Crystal; Space group; Case; experiment; Theory; Remark; Result
FeB-type MnB; Pnma; +1.5% uniaxial strain along [010]; unstrained MnB (Pnma): volume = 8.58 Å³/atom (diffraction); GGA-PBEsol; -; atomic volume 8 Å³/atom
A7 P; No. 166; -; P (I-43m): refractive index = 2.1442 (at 589 nm, isotropic form); r2SCAN+rVV10; -; "power reflection coefficient at 589 nm 59.29 %; RI at 589 nm 4.520; 589 nm extinction coefficient 3.733; RI at 193 nm 1.379; 193 nm extinction coefficient 3.258"
triclinic C20H14N2; No. 2; under 1 GPa pressure; -; HSE06+D3; -; calculated E_gap 2.8 eV
monoclinic lead tin zinc selenide PbSn4ZnSe6; No. 10; -; -; MS-PBEl; -; N(E) within ~0.4 eV of E_F 0.089 states/eV per atom
tetragonal Mn-Fe-Pt-Ni compound Mn3Fe3Pt2Ni2; No. 99; -; -; LDA; -; magnetization M 1.7 Bohr magnetons per atom
monoclinic Bi2 In2 S9 Sb2; No. 12; -; -; SCAN+rVV10; -; E_f -0.5 eV atom⁻¹
orthorhombic lutetium zirconium silicide LuZrSi2; No. 38; at the lattice parameters of YLuSi2; -; r2SCAN+D3(BJ); -; "N(E) within ~0.2 eV of E_F 0.446 states/eV per atom; Fermi velocity averaged over the Fermi surface 3.998 10⁵ m/s"
tetragonal iron ruthenium silicide FeRu5Si4; No. 123; -; -; LDA; not the ground state; calculated E_gap 0.0 eV
Ag2CrS2F; P-3m1; spins parallel; -; M06-SX; -; calculated E_gap 1.5 eV
orthorhombic Ni-Cu-Al compound NiCuAl; No. 74; under 3 GPa pressure; -; r²SCAN; -; "unit-cell edge length a 4.568 Å; lattice constant b 4.800 Å; cell length c 6.597 Å; density ρ 6.852 g/cc; average nearest-neighbour interatomic distance 2.446 Å; minimum first-shell coordination distance d_min of Ni 2.338 Å"
orthorhombic Hf-Ti-Pt compound HfTi2Pt; No. 40; -; -; MACE-MPA-0 (machine-learned potential); -; "Voigt–Reuss–Hill shear modulus 51.55 GPa; E_VRH 139.9 GPa; Hill-averaged Poisson ratio 0.357; aggregate compressional wave velocity V_P 4.525 km s⁻¹; isotropic aggregate V_S 2.134 km s⁻¹; Debye temperature from elastic constants 276.9 K"
orthorhombic BaTiO3; -; under +4.5% shear between [010] and [100]; unstrained BaTiO3 (tetragonal, P4mm): smallest direct gap = 3.13 eV (single crystal, 298 K, from k^2 extrapolation, optical absorption edge); DD-RSH-CAM; -; calculated smallest valence-to-conduction band gap at the same k-point 5.403 eV
tetragonal Cs-Mg-Bi compound CsMg4Bi3; No. 123; -; -; PET-OMat-S (machine-learned potential); -; bulk modulus K 19 GPa
rhombohedral niobium chromium carbide Nb3CrC3; No. 160; biaxially strained by -0.75% in the (0001) plane; -; PET-MAD-S 1.6 (machine-learned potential); -; "elastic strain energy 1.807 meV/atom; mean in-plane stress (negative in compression) -3.284 GPa"
tetragonal Hf-Mo compound Hf8Mo; No. 139; -; -; SevenNet-l3i5 (machine-learned potential); -; atomic volume 22 Å³/atom
monoclinic ordered Ge1.5Si0.5C; No. 8; -; -; r²SCAN; -; "minimum first-shell coordination distance d_min of Si 1.915 Å; first-shell Si bond distance (max.) 1.915 Å"
orthorhombic barium cobalt gold nitride Ba2CoAuN2; No. 47; -; -; PBEsol+DMFT; -; "max. long-lived d moment (PM state) 1.727 μB; largest unscreened (instantaneous) d-shell local moment 1.976 μB"
Ti2CrCoPt2Al2; Pmmm; -; -; GGA-PBEsol; -; atomic volume 14 Å³/atom
triclinic ordered ZnSnAs0.5PSb0.5; No. 1; -; -; GGA-PBEsol; -; E_f -0.1 eV atom⁻¹
monoclinic Cu1 F1 O1; No. 12; at the lattice parameters of AgOF; -; r²SCAN; -; magnetization M 0.3 Bohr magnetons per atom
AuAg; P21/m; -; Ag0.5Au0.5 (alloy, Fm-3m): formation enthalpy = -0.95 kcal/mol (solid solution); WC; doubtful: it includes the strain energy of another functional's geometry; E_f -0.1 eV atom⁻¹
Nb3SnTe6; P6322; -; -; GGA-PBEsol; -; atomic volume 28 Å³/atom
AcMnTeO6; P312; -; -; PBEsol+SOC; -; magnetization M 0.4 Bohr magnetons per atom
orthorhombic Cu2ZnSiSe4; -; under 2 GPa pressure; -; LDA; -; median of the optical transition energies 4.271 eV